| Formula | Space group | System | Theory | Remark | Result | experimental value |
|---|---|---|---|---|---|---|
| CaCdAsH | P6$_{3}$mc | +1.5% uniaxial strain along [11-20] | GAM | - | cell volume per atom 22 A^3/atom | - |
| Si$_{4}$C$_{3}$Ge | I$\bar{4}$2m | at 7.5 GPa | HSE | - | unit-cell parameter a 4.597 Å; c-axis length 9.068 Å; ρ 3.830 g/cm^3; average nearest-neighbour interatomic distance 1.937 Å; distance from germanium to the closest atom in its first coordination shell 2.214 Å; longest Ge–X distance (X = first-shell neighbor) 2.214 Å | - |
| Mg$_{5}$STe$_{4}$ | I$\bar{4}$m2 | - | GGA-PBEsol | - | bulk modulus B$_{0}$ 39 GPa | - |
| Na$_{2}$Ga$_{2}$OSe$_{3}$ | C2 | -1% uniaxial strain along [010] | r²SCAN | - | energy difference ΔE with respect to the unstrained lattice 0.297 meV atom⁻¹; longitudinal stress in uniaxial tension (+) or compression (−) -0.424 GPa | - |
| TaNb2N3 | P4/mmm | - | r²SCAN | - | cell volume per atom 13 A^3/atom | - |
| Zr$_{4}$CO | P2/m | - | GGA-PBEsol | without LO-TO splitting | highest phonon wavenumber at q = 0 (without LO–TO splitting) 588 cm⁻¹ | - |
| HfZr$_{3}$C$_{4}$ | I4/mmm | - | GGA-PBEsol | - | cell volume per atom 13 A^3/atom | - |
| Na$_{2}$BaP$_{2}$ | I4/mmm | - | SCAN+rVV10 | - | electron effective mass m* 0.44 m₀ | - |
| HfPtAg | I4mm | - | HISS | - | calculated VBM–CBM gap 0.0 eV | - |
| Hg4STe3 | Amm2 | - | GGA-PBEsol | metallic, and in good metals electrons carry most of the heat; the lattice part leaves out scattering by electrons, so may be too high | lowest zone-centre optic mode frequency (negative when imaginary) 13.36 cm⁻¹; orientation-averaged phonon thermal conductivity at 300 K 0.560 W/(m K); lattice thermal conductivity (κ$_{xx}$ + κ$_{yy}$ + κ$_{zz}$)/3 at 300 K with one isotope per element 0.561 W/(m K) | - |
| ZrVSe$_{2}$Te$_{2}$ | P3m1 | - | LDA | - | total magnetic moment per atom 0.1 μB per atom | - |
| Cu$_{2}$Al$_{2}$SSe$_{3}$ | C2 | - | r2SCAN50 | - | cell volume per atom 21 A^3/atom | - |
| beta-V$_{2}$O$_{5}$ | P2$_{1}$/m | +1.2% uniaxial strain along [100] | PET-MAD-S 1.6+D3(BJ) (machine-learned potential) | without LO-TO splitting | highest phonon wavenumber at q = 0 (without LO–TO splitting) 1058 cm⁻¹ | unstrained V2O5 (P21/m): highest zone-centre phonon = 1017 cm⁻¹ (powder, Raman spectroscopy) |
| Rh2CuGe | Fm-3m | - | GGA-PBEsol | - | E$_{f}$ -0.4 eV per atom | - |
| hcp Au | P6$_{3}$/mmc | - | HISS | - | calculated VBM–CBM gap 0.0 eV | Au (Fm-3m): band gap = 0 eV (a metal, no gap) |
| Sr$_{2}$CN$_{2}$Cl$_{2}$ | C2/m | - | r²SCAN | - | unit-cell parameter a 9.666 Å; cell parameter along the b axis 4.269 Å; c-axis length 7.277 Å; ρ 3.196 g/cm^3; average nearest-neighbour interatomic distance 2.136 Å; ∠(a, c) of the conventional cell 98.02 deg | a = 9.623, b = 4.251, c = 7.25 Å (single crystal, single-crystal structure determination, on the paper's own axes) |